Computed values

InS (Pnnm) was studied in r2SCANh, where its onset of strong absorption (10 per μm) equals 2.823 eV, its reflectance at 589 nm equals 24.84 %, its refractive index at 589 nm equals 2.987, its refractive index at 193 nm equals 2.003 and its extinction coefficient at 193 nm equals 2.019.
Within PBEsol+DMFT, CGaV₂ MAX phase (under biaxial strain of -1% in the (0001) plane) is found to have a largest lasting moment of a d shell in the paramagnet of 0.116 μB, a largest instantaneous moment of a d shell of 1.790 μB and a mass enhancement of the quasiparticles of 1.212.
Within r²SCAN, Cd₄Mg₃S₂Se₅ (R3m) (under biaxial strain of -1.2% in the (112̄0) plane) is found to have a volume of 20.8 Å³/atom.
Within SCAN, Ni5Si (P-62m) (remark: doubtful: it includes the strain energy of another functional's geometry) is found to have a formation energy of -0.25 eV/atom.
ordered W₀.₇₅Mo₀.₂₅O₃ (I4mm) was studied in r²SCAN (remark: doubtful: two programs disagree under PBEsol), where its reflectance at 589 nm equals 24.47 %, its refractive index at 589 nm equals 2.877 and its extinction coefficient at 193 nm equals 0.920.
Within r²SCAN, PuSi (Pm-3m) is found to have a formation energy of -0.36 eV/atom.
Within rSCAN, ordered In₀.₃₇₅Al₀.₆₂₅P₀.₁₂₅As₀.₈₇₅ (Pm) is found to have an electron effective mass of 0.12 m_e.
Cu4RuAl5 (P4/mmm) was studied in AM05, where its volume equals 13.0 Å³/atom.
ZrCr4Co (P4/mmm) was studied in GGA-PBEsol (remark: doubtful), where its volume equals 12.7 Å³/atom.
Within r2SCAN+rVV10, AlCo₆Ge₅ (Cmmm) is found to have a density of states within about 0.4 eV of the Fermi level of 0.246 states/eV per atom, a spin polarisation near the Fermi level of 25.34 % and a largest spin moment on one atom of 0.953 μB.
Within r²SCAN, CoSiTi (Pnma) (uniaxial [100] strain of -1%) is found to have a calculated band gap of 0.00 eV.
CrFeNd₂O₆ (P4/mmm) was studied in GGA-PBEsol, where its formation energy equals -2.55 eV/atom.
Within PBEsol+SOC, PtSSe₅Sn₂ (Cm) is found to have a calculated band gap of 0.52 eV.
Fe2Mn5 (Immm) was studied in GGA-PBEsol (remark: doubtful), where its density of states within about 0.2 eV of the Fermi level equals 1.422 states/eV per atom, its spin polarisation near the Fermi level equals -6.51 % and its largest spin moment on one atom equals 1.244 μB.
Within PET-MAD-S 1.6 (machine-learned potential), La₂SbSe (Fd3̄m) (under biaxial strain of +1.2% in the (001) plane) is found to have a volume of 32.3 Å³/atom.
FeZn₆ (Fm3̄m) was studied in MACE-MPA-0 (machine-learned potential), where its longitudinal speed of sound in a polycrystal equals 4.475 km/s, its transverse speed of sound in a polycrystal equals 2.357 km/s and its elastic Debye temperature equals 318.6 K.
KIn2TiCl6 (R3) was studied in WC (remark: doubtful: it includes the strain energy of another functional's geometry), where its formation energy equals -1.46 eV/atom.
Within r²SCAN, CaCu₂Se₃SiTe (Ama2) (remark: doubtful) is found to have a hole mass (harmonic mean over directions) of 0.371 m_e.
Ir₈Ni (I4/mmm) (uniaxial [100] strain of -1.5%) was studied in r2SCAN+rVV10, where its calculated band gap equals 0.00 eV.
Within r²SCAN, CoRu₅ (Amm2) is found to have a density of states within about 0.2 eV of the Fermi level of 0.843 states/eV per atom, a spin polarisation near the Fermi level of -7.45 % and a largest spin moment on one atom of 1.615 μB.
silica (P2₁/c) (under biaxial strain of -2.25% in the (100) plane) was studied in GGA-PBEsol, where its lattice constant c equals 17.05 Å, its density equals 2.109 g/cm³, its mean distance to the nearest neighbour equals 1.614 Å, its shortest distance from Si to its first shell of neighbours equals 1.603 Å and its longest distance from Si to its first shell of neighbours equals 1.628 Å. In the lab, unstrained SiO2 (hexagonal quartz-like) shows a density of 2.65 g/cm³.
Fe₄InTi (F4̄3m) (under biaxial strain of +1.6% in the (111) plane) was studied in DFT-LDA (remark: doubtful), where its energy relative to the unstrained cell equals 6.903 meV/atom and its mean in-plane stress, positive in tension equals 5.541 GPa.
Within r²SCAN, Mo₃S₄ (R3̄) (P = 9 GPa) is found to have a volume of 17.5 Å³/atom. In the lab, Mo3S4 (R-3) at ambient pressure shows a volume of 18.99 Å³/atom (diffraction).
Within r²SCAN, Al₂Co₃Mn (P3̄m1) is found to have a lattice constant a of 4.008 Å, a lattice constant c of 9.837 Å, a density of 6.933 g/cm³ and a mean distance to the nearest neighbour of 2.437 Å.
ordered Rb₀.₅Na₀.₅BaP (P4̄m2) was studied in GGA-PBEsol, where its formation energy equals -0.68 eV/atom.
Pb₂SnTe₄Zn (P2/m) was studied in r²SCAN, where its formation energy equals -0.34 eV/atom.
Within rVV10, CH₇N₇O₄ (Pc) (under biaxial strain of -0.75% in the (001) plane) is found to have a volume of 9.0 Å³/atom. When unstrained CH7N7O4 (Pc) is measured, the volume is 9.59 Å³/atom (293 K, diffraction).
Co₃Ge₃NiSiTi₂ (P1) (uniaxial [100] strain of +2%) was studied in r²SCAN, where its calculated band gap equals 0.00 eV.
Mg3HfTi2Ag6 (Cmmm) was studied in r²SCAN, where its longest distance from Mg to its first shell of neighbours equals 3.087 Å.
phosphorus (Pa3̄) (P = 6 GPa) was studied in HSE06+D3(BJ), where its volume equals 12.9 Å³/atom. As measured, P (Cmce) at ambient pressure has a volume of 19.03 Å³/atom (293 K, diffraction).
CoPtFe6 (P-6m2) was studied in LAK (remark: not the ground state), where its density of states within about 0.2 eV of the Fermi level equals 0.527 states/eV per atom, its spin polarisation near the Fermi level equals -54.25 % and its largest spin moment on one atom equals 3.025 μB.
Within TASK, As4SiS8 (F-43m) (at 4.5 GPa) is found to have an electron effective mass of 0.43 m_e.